AM05 predicts that the cesium potassium vanadium bromide Cs2KVBr6 (Fm-3m) (cell parameters taken from Cs2KVCl6) has a spin polarisation of the electronic states near the Fermi level of 100 % and a largest single-site spin moment (m_max) of 1.982 Bohr magnetons.
MVS predicts that Cr3Fe (Cmcm) (-1.6% biaxial strain in the (001) plane) (remark: doubtful) has a spin polarisation of the electronic states near the Fermi level of 30.87 % and a largest single-site spin moment (m_max) of 2.818 Bohr magnetons.
LDA predicts that the cesium sodium vanadium iodide Cs2NaVI6 (P-3m1) (strained +1.5% in shear between [1-100] and [0001]) has a spin polarisation of the electronic states near the Fermi level of 100 % and a largest single-site spin moment (m_max) of 1.876 Bohr magnetons.
Experiment gives DyCu2Si2 (I4/mmm) an ordered moment of 8.2 μB (for Dy, neutron powder diffraction). PBEsol gives the dysprosium copper silicide DyCu2Si2 (I4/mmm) a spin polarisation of the electronic states near the Fermi level of -83.60 % and a largest single-site spin moment (m_max) of 4.652 Bohr magnetons.
MGGAC gives Cu6CoNi intermetallic (P-6m2) (remark: doubtful) a spin polarisation of the electronic states near the Fermi level of -28.31 %.
PBEsol gives TbAuCu4 (F-43m) (on the lattice of UAuCu4) a spin polarisation of the electronic states near the Fermi level of -69.42 %.
HLE17 gives the potassium rhenium fluoride KReF6 (Fm-3m) a spin polarisation of the electronic states near the Fermi level of 100 % and a largest single-site spin moment (m_max) of 1.658 Bohr magnetons.
HSE06 gives TaRuPt4 intermetallic (F-43m) a spin polarisation of the electronic states near the Fermi level of -24.20 % and a largest single-site spin moment (m_max) of 2.027 Bohr magnetons.
SCAN predicts that the magnesium nickel gallium oxide Mg2NiGaO6 (R3) (cell parameters taken from Mg2PtGaO6) has a spin polarisation of the electronic states near the Fermi level of -99.38 % and a largest single-site spin moment (m_max) of 0.234 Bohr magnetons.
MS-PBEl gives Cs2KTiF6 (Fm-3m) (-2.25% biaxial strain in the (111) plane, other dimensions held) a spin polarisation of the electronic states near the Fermi level of 100 % and a largest single-site spin moment (m_max) of 0.917 Bohr magnetons.
PBEsol gives the lanthanum iridium cobalt oxide LaIrCoO6 (P312) (pressurized to 8 GPa) a spin polarisation of the electronic states near the Fermi level of 6.77 % and a largest single-site spin moment (m_max) of 0.697 Bohr magnetons.
HSE06 gives the gadolinium telluride GdTe2 (P4/nmm) (under uniaxial strain of +1% in the [001] direction) a spin polarisation of the electronic states near the Fermi level of 12.02 % and a largest single-site spin moment (m_max) of 6.895 Bohr magnetons.
PBEsol gives NbCrPt6 intermetallic (P-6m2) a spin polarisation of the electronic states near the Fermi level of 42.10 %, a shear modulus (VRH average) of 93.62 GPa, an E_Hill of 251.6 GPa, an elastic stiffness coefficient c11 of 416.2 GPa, an elastic stiffness coefficient c12 of 187.5 GPa and an elastic stiffness coefficient c13 of 198.7 GPa.
SCAN+rVV10 predicts that V5Ru4Co (P4/mmm) has a spin polarisation of the electronic states near the Fermi level of 65.99 % and a largest single-site spin moment (m_max) of 1.528 Bohr magnetons.
PBEsol gives the vanadium tantalum selenide VTaSe4 (P2/c) a spin polarisation of the electronic states near the Fermi level of 10.23 % and a largest single-site spin moment (m_max) of 0.803 Bohr magnetons.
PBEsol predicts that NbCu7 intermetallic (Fm-3m) ((001) biaxial strain, ε = +1.6%) has a spin polarisation of the electronic states near the Fermi level of 25.56 %.
PBEsol gives BaRhTeO6 (P312) a spin polarisation of the electronic states near the Fermi level of -85.02 % and a largest single-site spin moment (m_max) of 0.574 Bohr magnetons.
PBEsol gives YReCo4 intermetallic (F-43m) a spin polarisation of the electronic states near the Fermi level of -5.26 %.
r2SCAN gives BaIrGeO6 (P312) ((0001) biaxial strain, ε = -1%) a spin polarisation of the electronic states near the Fermi level of 81.86 %, a largest single-site spin moment (m_max) of 1.540 Bohr magnetons, an energy relative to the unstrained structure of 2.389 meV atom⁻¹ and a mean in-plane stress (negative in compression) of -2.638 GPa.
r2SCAN+D3(BJ) gives the hafnium platinum vanadium sulfide HfPtVS6 (P-31c) a spin polarisation of the electronic states near the Fermi level of 90.84 %, a largest single-site spin moment (m_max) of 1.256 Bohr magnetons and a relative energy vs. P312 ordering of -0.835 meV atom⁻¹.
PBEsol gives MnCr5 (Cmmm) a spin polarisation of the electronic states near the Fermi level of 11.18 %.
PBEsol gives TbNiBi (F-43m) a spin polarisation of the electronic states near the Fermi level of -98.47 %.
r2SCAN+D3(BJ) gives C2CuN2Se2 (C2/m) (pressurized to 2 GPa) a spin polarisation of the electronic states near the Fermi level of -10.52 %.
GAM predicts that CaCuCl6 (R-3) has a spin polarisation of the electronic states near the Fermi level of 14.66 % and a largest single-site spin moment (m_max) of 0.361 Bohr magnetons.
r2SCAN gives CoNiAg2 (P-6m2) a spin polarisation of the electronic states near the Fermi level of -60.78 %, a shear modulus (VRH average) of 47.21 GPa, an E_Hill of 126.7 GPa, an elastic stiffness coefficient c11 of 236.0 GPa, an elastic stiffness coefficient c12 of 133.0 GPa and an elastic stiffness coefficient c13 of 71.34 GPa.
r2SCAN gives Ba2CoLiN (P4/mmm) (on the lattice of Ba2CoAgN) a spin polarisation of the electronic states near the Fermi level of -13.11 %.
SCAN predicts that LaCoZn3 intermetallic (Pm-3m) (pressurized to 10 GPa) (remark: doubtful) has a spin polarisation of the electronic states near the Fermi level of -2.36 %.
PBEsol predicts that the cerium silver gold silicide Ce2AgAuSi2 (P3m1) (under uniaxial strain of -3% in the [1-100] direction) has a spin polarisation of the electronic states near the Fermi level of 71.97 %, a largest single-site spin moment (m_max) of 0.721 Bohr magnetons, an energy relative to the unstrained structure of 7.784 meV atom⁻¹ and an applied uniaxial stress (σ > 0 for tension) of -3.866 GPa.
PBEsol gives Pt2Ni3 intermetallic (Immm) a spin polarisation of the electronic states near the Fermi level of -59.04 %.
HSE06 gives Eu2MgZnAl6 intermetallic (C222) ((100) biaxial strain, ε = +1.5%) a spin polarisation of the electronic states near the Fermi level of -1.29 %, a largest single-site spin moment (m_max) of 6.987 Bohr magnetons, an energy relative to the unstrained structure of 4.008 meV atom⁻¹ and a mean in-plane stress (negative in compression) of 1.904 GPa.
PBEsol gives NdAuAl (P-62m) (on the lattice of NdCuAl) a spin polarisation of the electronic states near the Fermi level of 78.13 % and a largest single-site spin moment (m_max) of 3.022 Bohr magnetons.
GAM predicts that Nd3Pt2In3 intermetallic (P-62m) has a spin polarisation of the electronic states near the Fermi level of 83.77 % and a largest single-site spin moment (m_max) of 3.528 Bohr magnetons.